DFT results

| crystal | symmetry | system | experiment | theory | remark | result |
|---|---|---|---|---|---|---|
| Mn3 Si1 | P6₃/mmc | 120° spin configuration | Mn3 Si1 (Fm-3m): ordered moment 1.72 μB (single crystal, for Mn, single-crystal neutron diffraction) | DFT (PBEsol) | - | density of states within about 0.2 eV of the Fermi level 1.085 states/eV per atom; largest spin moment on one atom 1.466 μB; energy relative to the parallel start -12.18 meV per Mn atom |
| bcc V | - | +0.75% [111] uniaxial strain | - | DFT (r2SCAN) | - | density of states within about 0.2 eV of the Fermi level 1.698 states/eV per atom; mean Fermi velocity 4.097 10⁵ m/s; energy relative to the unstrained cell 0.136 meV/atom; uniaxial stress, positive in tension 0.411 GPa |
| B19 TiPt | Pmma | +1.5% [010] uniaxial strain | unstrained TiPt (Pm-3m): volume 16.26 Å³/atom (diffraction) | MEAM (force field) | - | volume 15.9 Å³/atom |
| Zr4FeCu3 | Pmmm | - | - | DFT (PBEsol) | - | energy of formation -0.15 eV/atom |
| L10 TiAl | - | -1% [001] uniaxial strain | - | PBEsol+DMFT | - | largest lasting moment of a d shell in the paramagnet 0.284 μB; largest instantaneous moment of a d shell 1.660 μB; mass enhancement of the quasiparticles 1.295 |
| Hf3V2O10 | R-3m | - | - | PET-OMat-S (machine-learned potential) | - | volume 10.3 Å³/atom |
| Ag1 As1 I6 Li2 | R3̄ | - | - | hybrid DFT (HSE06) | - | volume 32.1 Å³/atom |
| In1 Pt3 Sc4 | R3̄m | - | - | r²SCAN+rVV10 | - | density of states within about 0.2 eV of the Fermi level 0.555 states/eV per atom |
| Al4 B1 N1 P4 | R3m | - | - | DFT (PBEsol) | doubtful | mean electron mass 0.23 m_e |
| Li1 Rb1 Te2 Zn1 | I4̄m2 | - | - | PET-OMAD-S (machine-learned potential) | - | lowest optical phonon at the zone centre (negative if imaginary) 59.42 cm⁻¹ |
| Co1 Ni2 Pt1 Si4 | Pm | -1% [100] uniaxial strain | - | DFT (PBEsol) | - | volume 12.4 Å³/atom |
| ordered Ca₂AlGeAs₀.₅P₀.₅ | Pm | - | - | hybrid DFT (HSE06) | - | onset of strong absorption (10 per μm) 1.960 eV; reflectance at 589 nm 38.98 %; refractive index at 589 nm 4.188; refractive index at 193 nm 1.237; extinction coefficient at 193 nm 2.148 |
| AlInB8P6Sb4 | Pm | +2% uniaxial strain along [010], other dimensions held | - | DFT (PBEsol) | - | energy relative to the unstrained cell 3.938 meV/atom; uniaxial stress, positive in tension 4.100 GPa |
| Al1 Ge1 Hf1 | Cmcm | -0.75% equibiaxial strain in (001) | - | PET-OMat-S (machine-learned potential) | - | volume 17.9 Å³/atom |
| ordered Cd₀.₂₅Zn₀.₇₅S₀.₅Se₀.₅ | Pmm2 | - | - | hybrid DFT (HSE06) | - | computed band gap 2.23 eV |
| O10 Pb4 Zr3 | I4/mmm | - | - | DFT (r2SCAN) | - | computed smallest direct gap 2.555 eV |
| Au1 In1 Pd1 Zr1 | F4̄3m | +2% equibiaxial strain in (111) | - | SCAN | - | computed band gap 0.00 eV |
| Pb1 Pd2 | P6₃/mmc | - | - | SevenNet-l3i5 (machine-learned potential) | - | volume 18.6 Å³/atom |
| ordered Mg₀.₅Zn₀.₅ZrPt₂ | R3m | ordered R3m structure with 25% unlike-atom pairs | - | DFT (PBEsol) | - | energy of formation -0.82 eV/atom |
| Hf1 K1 Nb1 O6 Sr1 | F4̄3m | - | - | DFT (PBEsol) | - | energy of formation -3.05 eV/atom |
| Bi2 Ni1 Ru1 Ti2 | I4̄2d | +1.6% equibiaxial strain in (001) | - | DFT (PBEsol) | - | energy relative to the unstrained cell 6.421 meV/atom; mean in-plane stress, positive in tension 3.338 GPa |
| Mo3 Ru7 | P6̄m2 | - | - | PET-OMat-S (machine-learned potential) | - | elastic constant C44 118.3 GPa; Poisson's ratio (Hill average) 0.307; longitudinal speed of sound in a polycrystal 6.110 km/s; transverse speed of sound in a polycrystal 3.227 km/s; elastic Debye temperature 441.9 K |
| Mo1 P2 V1 | P3̄m1 | - | - | hybrid DFT (HSE06) | - | computed band gap 0.00 eV |
| Ir1 Rh4 | R3̄m | - | - | DFT (r2SCAN) | - | computed band gap 0.00 eV |
| Ge1 Li2 Te3 | Imm2 | - | - | hybrid DFT (HSE06) | - | lattice constant a 4.265 Å; lattice constant b 13.15 Å; lattice constant c 6.447 Å; density 4.310 g/cm³; mean distance to the nearest neighbour 2.616 Å |
| 1T-HfTe2 | P-3m1 | +1.6% uniaxial strain along [11-20], other dimensions held | - | HSE06+D3(BJ) | - | density of states within about 0.2 eV of the Fermi level 0.061 states/eV per atom |
| Cr1 Hf2 Mn1 Zr2 | Cmcm | - | - | hybrid DFT (HSE06) | doubtful: it relaxed to a cell whose proportions differ from the given one's by over 8% | energy of formation 0.56 eV/atom |
| Cr3 Mo3 Si2 | R3̄ | +1% [11̄00] uniaxial strain | - | DFT (r2SCAN) | - | mean transverse strain -0.277 % |
| ordered YIn₀.₅Al₀.₅N₂ | C2/m | - | - | hybrid DFT (HSE06) | - | computed band gap 2.63 eV |
| Fe1 Ga1 Si2 | Cmcm | - | - | SevenNet-0 (machine-learned potential) | - | lowest optical phonon at the zone centre (negative if imaginary) 77.84 cm⁻¹ |
| Cu3 Ni5 | Cmmm | - | - | HSE12s | - | net moment 0.64 μB/atom |
| Ru1 Sc1 W1 | Imma | - | - | DFT (r2SCAN) | doubtful: it includes the strain energy of another functional's geometry | energy of formation -0.25 eV/atom |